Computed values

| Compound | Symmetry | Case | Functional | Remark | Result | expt. |
|---|---|---|---|---|---|---|
| RuNiF6 | R-3 | - | hybrid DFT (HSE06) | - | maximum atom-resolved spin moment 1.801 μ_B | - |
| barium iron tantalum oxide Ba3FeTa2O9 | P-3m1, No. 164 | +3% biaxial strain in the (0001) plane | hybrid DFT (HSE06) | - | maximum atom-resolved spin moment 3.707 μ_B | - |
| magnesium lanthanum manganese oxide MgLa2MnO6 | R-3, No. 148 | - | rVV10 | - | maximum atom-resolved spin moment 2.486 μ_B; E_MAE (easy axis > 0) 0.005 meV per atom; volumetric magnetocrystalline anisotropy Kmc (positive for easy axis, negative for easy plane) 0.062 MJ/m³; μ_orb of the most magnetic element -0.020 μ_B | - |
| L10 PtMn | - | +3% biaxial strain in the (100) plane, other dimensions held | hybrid DFT (HSE06) | - | maximum atom-resolved spin moment 4.358 μ_B | unstrained PtMn (P4/mmm): ordered moment 4.3 μB (powder, for Mn, 295 K, neutron diffraction) |
| C16H24Cl4CuN2 | C2, No. 5 | - | TPSSh | - | maximum atom-resolved spin moment 0.561 μ_B | - |
| sodium manganese bismuth oxide Na3Mn2BiO6 | C2/m, No. 12 | - | DFT (r2SCAN) | - | maximum atom-resolved spin moment 3.665 μ_B | - |
| intermetallic Zr2FePd | P4/mmm, No. 123 | spins 120° spiral | DFT (r2SCAN) | doubtful | maximum atom-resolved spin moment 1.897 μ_B; ΔE vs. the FM-start solution 187.6 meV per Fe atom | - |
| thallium cobalt chloride TlCoCl3 | P63/mmc, No. 194 | spins up-down-up-down | DFT (LDA) | - | maximum atom-resolved spin moment 2.153 μ_B; ΔE with respect to the parallel-spin start 91.45 meV per Co atom | - |
| EuIr2SiGe | P4/nmm, No. 129 | - | PBE+U | - | maximum atom-resolved spin moment 6.670 μ_B | - |
| nickel niobium oxide NiNb2O6 | P-421m, No. 113 | - | N12 | - | maximum atom-resolved spin moment 1.501 μ_B | - |
| TiNb3S4Se4 | P3m1, No. 156 | at 4.5 GPa | HISS | - | maximum atom-resolved spin moment 0.628 μ_B | - |
| magnesium manganese oxide MgMnO3 | Cmcm, No. 63 | on the lattice of MgVO3 | hybrid DFT (HSE06) | - | maximum atom-resolved spin moment 2.735 μ_B | unstrained MgMnO3 (R-3): ordered moment 2.527 μB (for Mn, 3 K, powder neutron diffraction) |
| CrSI | Pmmn | - | DFT (LDA) | - | maximum atom-resolved spin moment 2.649 μ_B; E_MAE (easy axis > 0) -0.120 meV per atom; volumetric magnetocrystalline anisotropy Kmc (positive for easy axis, negative for easy plane) -0.818 MJ/m³; μ_orb of the most magnetic element 0.005 μ_B | - |
| C10H12Cl2CuN4O2 | P-1, No. 2 | - | rVV10 | - | maximum atom-resolved spin moment 0.534 μ_B | - |
| Gd2CN2O2 | P-3m1, No. 164 | - | DFT (r2SCAN) | - | maximum atom-resolved spin moment 6.753 μ_B | - |
| MnI3 | P63/mcm | - | hybrid DFT (HSE06) | - | maximum atom-resolved spin moment 4.266 μ_B | - |